Calculated properties

Crystal & Space group & Case & Method & Remark & Result & observed \\
\hline
orthorhombic SnSi$_{3}$Ge$_{4}$ & Amm2, orthorhombic & ε$_{biax}$ = -1% in the (001) plane & GFN1-xTB (tight binding) & - & strain energy E$_{s}$ 1.511 meV per atom; average in-plane stress (σ$_{xx}$ + σ$_{yy}$)/2 (tensile > 0) -1.025 GPa & - \\
tetragonal palladium sulfide & - & - & DFT (PBE) & - & average volume per atom 18 A^3/atom & volume = 17.07 Å³/atom (diffraction) \\
monoclinic Y$_{2}$Sc$_{3}$N$_{5}$ & C2/m, monoclinic & ε$_{biax}$ = -0.75% in the (001) plane & DFT (PBE) & - & unit-cell parameter a 10.88 Å; unit-cell edge length b 3.273 Å; unit cell dimension c 8.101 Å; density 5.039 g/cc; nearest-neighbor distance averaged over all atoms 2.274 Å; shortest Sc–X distance (X in the first shell) 2.245 Å & - \\
Mo4SeTe7 & Pm & +3% biaxial strain in the (001) plane, other dimensions held & rev-vdW-DF2 & doubtful & hole conductivity effective mass (directional harmonic mean) 1.420 m_0; strain energy E$_{s}$ 20.74 meV per atom & - \\
β-beryllium oxide & - & - & Tersoff (force field) & - & average volume per atom 8 A^3/atom & volume = 6.97 Å³/atom (diffraction) \\
rhombohedral PbSi$_{5}$N$_{8}$ & R$\bar{3}$m, rhombohedral & ε$_{biax}$ = +3% in the (0001) plane & DFT (r2SCAN) & - & theoretical smallest valence-to-conduction band gap at the same k-point 1.399 eV & - \\
orthorhombic TiSi$_{2}$O$_{6}$ & C222, orthorhombic & ε$_{biax}$ = -1.5% in the (001) plane & DFT (PBE) & - & hole conductivity effective mass (directional harmonic mean) 1.945 m_0 & - \\
trigonal Mo$_{2}$S$_{3}$Se & P3m1, trigonal & - & PBE+rVV10L & - & theoretical smallest valence-to-conduction band gap at the same k-point 1.264 eV & - \\
trigonal PbGe$_{2}$Te$_{3}$ & P$\bar{3}$m1, trigonal & - & DFT (r2SCAN) & - & formation energy from the elements -0.2 eV/atom & - \\
tetragonal Cu$_{4}$CdMgSn$_{2}$S$_{8}$ & P$\bar{4}$2m, tetragonal & - & PET-OMat-S (machine-learned potential) & - & lowest zone-center optical phonon frequency (negative if imaginary) 50.33 cm^-1 & - \\
cubic CdSc$_{2}$O$_{4}$ & Fd$\bar{3}$m, cubic & - & DFT (PBE) & - & average volume per atom 13 A^3/atom & - \\
orthorhombic SiC$_{3}$ & Imm2, orthorhombic & - & GFN1-xTB (tight binding) & - & hole conductivity effective mass (directional harmonic mean) 1.047 m_0 & - \\
monoclinic Ta$_{3}$NbC$_{4}$ & P2/c, monoclinic & - & SevenNet-l3i5 (machine-learned potential) & - & average volume per atom 11 A^3/atom & - \\
gold(I) chloride & - & 2D form, +1% in-plane biaxial strain & hybrid DFT (HSE06) & - & theoretical band gap 3.5 eV & - \\
orthorhombic Al$_{5}$PAs$_{2}$Sb$_{2}$ & Imm2, orthorhombic & - & SevenNet-l3i5 (machine-learned potential) & - & formation energy from the elements -0.4 eV/atom & - \\
hexagonal Hf$_{4}$AlN$_{3}$ & P6$_{3}$/mmc, hexagonal & - & LAK & doubtful: it includes the strain energy of another functional's geometry & formation energy from the elements -1.5 eV/atom & - \\
rhombohedral Cd$_{6}$As$_{3}$Sb & R$\bar{3}$m, rhombohedral & - & MACE-MPA-0 (machine-learned potential) & - & formation energy from the elements 0.1 eV/atom & - \\
trigonal Ge$_{2}$Pb$_{3}$C$_{3}$Sn$_{2}$ & P3m1, trigonal & - & DFT (PBE) & - & average volume per atom 23 A^3/atom & - \\
cubic Mg$_{2}$VO$_{4}$ & Fd$\bar{3}$m, cubic & in the ferromagnetic phase & DFT (r2SCAN) & doubtful: the average over energy may be far from the value at the Fermi level itself, and can even change the other way & N(E) within ~0.4 eV of E$_{F}$ 0.365 states/eV per atom & - \\
WMoS2Se2 & P-6m2 & +1.5% uniaxial strain along [1-100], other dimensions held & GW (G₀W₀@PBE) & doubtful & theoretical band gap 1.1 eV & WMoS2Se2 (alloy, P63/mmc): optical gap = 1.74 eV (nanostructure, UV-Vis absorbance) \\
8H-zinc sulfide & - & ε$_{biax}$ = -0.8% in the (0001) plane & DFT-LDA & - & average electron effective mass 0.17 m_0 & unstrained ZnS (hexagonal (C6v)): electron mass = 0.28 m_e (single crystal) \\
orthorhombic CoMnAs$_{2}$ & Pmn2$_{1}$, orthorhombic & - & DFT (PBE) & - & theoretical band gap 0.0 eV & - \\
orthorhombic Ag$_{4}$Cu$_{3}$Al & Pmm2, orthorhombic & ε$_{biax}$ = +1% in the (100) plane & DFT-LDA & - & N(E) within ~0.2 eV of E$_{F}$ 0.290 states/eV per atom; strain energy E$_{s}$ 1.532 meV per atom; average in-plane stress (σ$_{xx}$ + σ$_{yy}$)/2 (tensile > 0) 1.845 GPa & - \\
α-zinc diphosphide & - & - & DFT (PBEsol) & - & formation energy from the elements -0.2 eV/atom & formation enthalpy = -101.7 kJ/mol (tetragonal, 298 K) \\
rhombohedral niobium ditelluride & R3m, rhombohedral & at 8 GPa & DFT (r2SCAN) & - & theoretical band gap 0.0 eV & NbTe2 (phase not stated) at ambient pressure: band gap = 0 eV (metallic, no gap) \\
tetragonal Pb$_{2}$SeTe & P$\bar{4}$m2, tetragonal & - & DFT (PBEsol) & - & density 6.051 g/cc; nearest-neighbor distance averaged over all atoms 2.982 Å; unit-cell parameter a 4.962 Å; unit cell dimension c 6.923 Å; ⟨d⟩ from the Pb site to its 4 NNs 3.028 Å & - \\
trigonal Mo$_{2}$Ru$_{2}$CN$_{3}$ & P3m1, trigonal & at 12 GPa & PET-OMAD-S (machine-learned potential) & - & average volume per atom 10 A^3/atom & - \\
tetragonal LiKF$_{2}$ & P4/mmm, tetragonal & - & DFT (PBE) & - & density 2.222 g/cc; nearest-neighbor distance averaged over all atoms 2.495 Å; unit-cell parameter a 3.547 Å; unit cell dimension c 4.991 Å; ⟨d⟩ from the K site to its 6 NNs 2.504 Å & - \\
monoclinic GaAlNSb & Cm, monoclinic & - & DFT (PBE) & - & ⟨d⟩ from the N site to its 4 NNs 2.066 Å & - \\
monoclinic Zn$_{2}$GaAl$_{3}$O$_{8}$ & Cm, monoclinic & - & HSE06@PBE & - & theoretical band gap 4.0 eV & - \\
monoclinic MgCdZn$_{2}$Se$_{4}$ & Cm, monoclinic & - & HSE06@PBE & - & theoretical smallest valence-to-conduction band gap at the same k-point 2.235 eV & - \\
hexagonal ZrZn$_{3}$ & P6$_{3}$/mmc, hexagonal & - & PET-MAD-S 1.6 (machine-learned potential) & - & average volume per atom 16 A^3/atom & - \\